First-principles data

| Compound | Space group | Case | experimental value | Functional | Remark | Volume [Å³/atom] |
|---|---|---|---|---|---|---|
| MgZnPbSnTe4 | P2/m | - | - | PBEsol | - | 28.1 |
| tetragonal Ta4Ir5Sb5 | I-4, No. 82 | - | - | HSE06 | - | 20.8 |
| trigonal Hf3Ta2TiN6 | P3m1, No. 156 | - | - | r2SCAN | - | 10.9 |
| NiAs-type NbS | P63/mmc | +3% uniaxial strain along [1-100] | unstrained NbS (P63/mmc): volume = 15.42 Å³/atom (diffraction) | PBEsol | - | 15.3 |
| Ti3C2N | Immm | at 9 GPa | - | r2SCAN | - | 9.6 |
| cubic V12Cr2SiGe | Fm-3, No. 202 | - | - | vdW-DF2 | - | 13.8 |
| monoclinic Ca2RuIrO6 | C2/m, No. 12 | - | - | vdW-DF-cx | doubtful | 11.2 |
| Cd4ZnS5 | I-4m2 | -1.6% biaxial strain in the (001) plane | - | Stillinger-Weber (force field) | - | 23.3 |
| rhombohedral La4Pb3 | R-3, No. 148 | - | La4Pb3 (I-43d): volume = 33.81 Å³/atom (diffraction) | optB88-vdW | - | 35.3 |
| BaTiS3 | P3m1 | - | BaTiS3 (P63/mmc): volume = 22.92 Å³/atom (diffraction) | LAK | - | 24.6 |
| monoclinic Nb2Se3 | P21/m, No. 11 | - | volume = 20.02 Å³/atom (diffraction) | PBEsol | - | 19.5 |
| trigonal Sn2As2Te5 | P-3m1, No. 164 | -0.5% biaxial strain in the (0001) plane | - | rev-vdW-DF2 | - | 29.7 |
| hexagonal Na2Zn2GeSn | P-6m2, No. 187 | - | - | PBEsol | - | 20.7 |
| rhombohedral BiIn2FeO6 | R3, No. 146 | - | - | HSE06 | not the ground state | 12.9 |
| cubic Fe6Ga2N | Fm-3m, No. 225 | - | - | r2SCAN | - | 11.6 |
| tetragonal Nb4MoGe3 | I4/mcm, No. 140 | - | - | r²SCAN+SOC | - | 16.3 |
| cubic Ni3Si | Pm-3m, No. 221 | +1% biaxial strain in the (110) plane | - | r2SCAN | - | 10.5 |
| monoclinic P4Se2S3 | C2/c, No. 15 | - | - | r²SCAN+D3(BJ) | - | 23.5 |
| Al4GaN4As | I-4m2 | - | - | PET-MAD-S 1.6 (machine-learned potential) | - | 12.5 |
| cubic Pd7Ni | Fm-3m, No. 225 | no spin | - | PBEsol | - | 14.1 |
| orthorhombic Mo4Cu3 | Fmmm, No. 69 | +1.2% uniaxial strain along [001] | - | PBEsol | - | 13.7 |
| Nb3WMo3 | Fmm2 | -2.25% uniaxial strain along [010] | - | PBEsol | - | 16.1 |
| monoclinic Pb3HfTi2O9 | Pm, No. 6 | - | - | PBEsol | - | 13.1 |
| orthorhombic AgCNS | - | - | volume = 20.16 Å³/atom (diffraction) | MACE-MPA-0 (machine-learned potential) | - | 21.7 |